Simulation summary

formula & symmetry & system & theory & result & measured \\
\hline
w-BAs & - & temperature: 300 & r2SCAN & lattice thermal conductivity along c at 300 K by the Boltzmann equation in r2SCAN 885.46 W/(m K) & BAs (F-43m): thermal conductivity 1000 W/(m K) \\
PbHfSiO5 & P-1 & temperature: 300 & r2SCAN & lattice thermal conductivity along c at 300 K by the Boltzmann equation in r2SCAN 2.30 W/(m K) & - \\
half-Heusler HfIrSb & F-43m, cubic & temperature: 300 & r2SCAN & lattice thermal conductivity along c at 300 K by the Boltzmann equation in r2SCAN 21.92 W/(m K) & - \\
SnGe2O6 & P42/mnm, tetragonal & temperature: 300 & r2SCAN & lattice thermal conductivity along c at 300 K by the Boltzmann equation in r2SCAN 27.91 W/(m K) & - \\
Zn3Si2O7 & P21, monoclinic & temperature: 300 & r2SCAN & lattice thermal conductivity along c at 300 K by the Boltzmann equation in r2SCAN 5.74 W/(m K) & - \\
CdTe2 & Pa-3, cubic & temperature: 300 & r2SCAN+rVV10 & lattice thermal conductivity along c at 300 K by the Boltzmann equation in r2SCAN 0.79 W/(m K) & - \\
MgNi3O6 & Cmmm, orthorhombic & temperature: 300 & r2SCAN & lattice thermal conductivity along c at 300 K by the Boltzmann equation in r2SCAN 40.74 W/(m K); rise in the lattice thermal conductivity in r2SCAN at 300 K with one isotope of each element 4.2 % & - \\
ZnPtTeO6 & P42nm, tetragonal & temperature: 300 & r2SCAN & lattice thermal conductivity along c at 300 K by the Boltzmann equation in r2SCAN 19.81 W/(m K) & - \\
NaZn2ScO4 & R-3m, rhombohedral & temperature: 300 & r2SCAN & lattice thermal conductivity along c at 300 K by the Boltzmann equation in r2SCAN 6.84 W/(m K) & - \\
BSCl & P63mc, hexagonal & temperature: 300, grain: 20 & r2SCAN+rVV10 & lattice thermal conductivity along c at 300 K by the Boltzmann equation in r2SCAN 2.32 W/(m K) & - \\
Hg3Zn4Se7 & P63, hexagonal & temperature: 300 & r2SCAN & lattice thermal conductivity along c at 300 K by the Boltzmann equation in r2SCAN 1.02 W/(m K) & - \\
PtS2 & Fd-3m, cubic & temperature: 300 & r2SCAN & lattice thermal conductivity along c at 300 K by the Boltzmann equation in r2SCAN 41.51 W/(m K); rise in the lattice thermal conductivity in r2SCAN at 300 K with one isotope of each element 2.0 % & PtS2 (P-3m1): thermal conductivity 85.6 W/(m K) (film, 4 nm, in the basal plane, 295 K, optothermal Raman) \\
calcite-type ScBO3 & - & temperature: 300 & r2SCAN & lattice thermal conductivity along c at 300 K by the Boltzmann equation in r2SCAN 17.16 W/(m K) & thermal conductivity 23 W/(m K) (along c, 300 K, absolute steady-state longitudinal heat flow) \\
Mg3Ga2SiO8 & P4332, cubic & temperature: 300 & r2SCAN & lattice thermal conductivity along c at 300 K by the Boltzmann equation in r2SCAN 29.48 W/(m K) & - \\
ZnGa2GeN4 & I-42m & temperature: 300, grain: 1 & r2SCAN & lattice thermal conductivity along c at 300 K by the Boltzmann equation in r2SCAN 91.94 W/(m K) & - \\
BC2P & I-42d, tetragonal & temperature: 300, grain: 20 & r2SCAN & lattice thermal conductivity along c at 300 K by the Boltzmann equation in r2SCAN 408.42 W/(m K) & - \\
half-Heusler ThPtSn & - & temperature: 300 & r2SCAN & lattice thermal conductivity along c at 300 K by the Boltzmann equation in r2SCAN 4.10 W/(m K) & - \\
GaAl3O6 & R3, rhombohedral & temperature: 300, grain: 20 & r2SCAN & lattice thermal conductivity along c at 300 K by the Boltzmann equation in r2SCAN 19.59 W/(m K) & - \\
Ag3Sc2V3O12 & Ia-3d, cubic & temperature: 300 & r2SCAN & lattice thermal conductivity along c at 300 K by the Boltzmann equation in r2SCAN 1.18 W/(m K) & - \\
MgGe(BO3)2 & R-3, rhombohedral & temperature: 300 & r2SCAN & lattice thermal conductivity along c at 300 K by the Boltzmann equation in r2SCAN 12.84 W/(m K) & - \\
Li2MgNbO2F3 & Imm2, orthorhombic & temperature: 300 & r2SCAN & lattice thermal conductivity along c at 300 K by the Boltzmann equation in r2SCAN 4.87 W/(m K) & - \\
Mg2ZnF6 & P42/mnm, tetragonal & temperature: 300 & r2SCAN & lattice thermal conductivity along c at 300 K by the Boltzmann equation in r2SCAN 10.61 W/(m K) & - \\
BeAlAsTe & P3m1, trigonal & temperature: 300 & r2SCAN & lattice thermal conductivity along c at 300 K by the Boltzmann equation in r2SCAN 37.68 W/(m K) & - \\
Li2BeGe & F-43m, cubic & temperature: 300 & r2SCAN+rVV10 & lattice thermal conductivity along c at 300 K by the Boltzmann equation in r2SCAN 7.45 W/(m K); rise in the lattice thermal conductivity in r2SCAN with dispersion forces at 300 K with one isotope of each element 4.3 % & - \\